DFT results

crystal & case & experimental value & theory & remark & result \\
\hline
CrSi2-type TaGe2 & - & volume 15.79 Å³/atom (diffraction) & DFT (PBEsol) & - & cell volume per atom 15.8 A^3/atom \\
gaspéite (NiCO3) & uniaxial strain ε = -1% along [1-100] & - & DFT (PBEsol) & not the ground state; doubtful & average electron effective mass 2.52 m₀ \\